{"formula": "monoclinic CuInW₂O₈", "sg": "P2", "xc": "PBEsol", "volume [Å^3/atom]": 11, "experiment": "CuInW2O8 (C2/c): volume = 11.68 Å³/atom (diffraction)"}
{"formula": "hexagonal WSSe", "sg": "P-6m2", "case": "under biaxial strain of +2.4% in the (0001) plane, other dimensions fixed", "xc": "PET-MAD-S 1.6+D3(BJ) (machine-learned potential)", "E(ε) − E(0) [meV per atom]": 18.90, "mean in-plane stress (negative in compression) [GPa]": 6.238}
{"formula": "SrRuO3", "sg": "I4/mcm", "case": "+2.4% uniaxial strain along [100]", "xc": "SCAN", "magnetic moment per atom [Bohr magnetons per atom]": 0.0, "experiment": "unstrained SrRuO3 (perovskite): saturation moment per atom = 0.32 μB (approximate, ground state)"}
{"formula": "TaSn2Te6", "sg": "P-3m1", "xc": "r2SCAN+rVV10", "density of states within about 0.2 eV of the Fermi energy [states/eV per atom]": 0.594}
{"formula": "trigonal YLuO₃", "sg": "P3m1", "case": "+2% isotropic strain within the (11-20) plane", "xc": "PBE", "lattice strain Δd/d_0 of the (11-20) planes [%]": -1.819}
{"formula": "tetragonal LaPbAlTiO₆", "sg": "P4₂/mmc", "xc": "SCAN", "hole effective mass m_h* harmonically averaged over directions [m_e]": 0.902}
{"formula": "In₆TeSSe₄", "case": "2D slab, +0.8% in-plane uniaxial strain perpendicular to the shortest lattice vector", "xc": "PBE", "remark": "doubtful", "E_vac − E_VBM [eV]": 5.8}
{"formula": "tetragonal ScBiAl₂O₆", "sg": "P4/mmm", "xc": "PBEsol", "volume [Å^3/atom]": 10}
{"formula": "rhombohedral CaCNBi", "sg": "R3m", "xc": "RPBE+SOC", "remark": "doubtful: it relaxed to a cell whose proportions differ from the given one's by over 8%", "volume [Å^3/atom]": 33}
{"formula": "cubic dititanium carbide", "case": "under biaxial strain of +1.6% in the (110) plane, other dimensions fixed", "xc": "PW91", "density of states within about 0.4 eV of the Fermi energy [states/eV per atom]": 0.541}
{"formula": "Mn3Co3Ni4", "sg": "P4mm", "xc": "MEAM (force field)", "Voigt–Reuss–Hill shear modulus [GPa]": 70.73, "Hill-averaged Young's modulus [GPa]": 187.3, "C11 [GPa]": 293.1, "C12 [GPa]": 97.16, "C13 [GPa]": 144.4, "C33 [GPa]": 243.1}
{"formula": "monoclinic In₂Al₅PAs₆", "sg": "Cm", "case": "shear strain of +1.8% between the [100] and [010] directions", "xc": "PBE", "calculated E_gap [eV]": 1.0}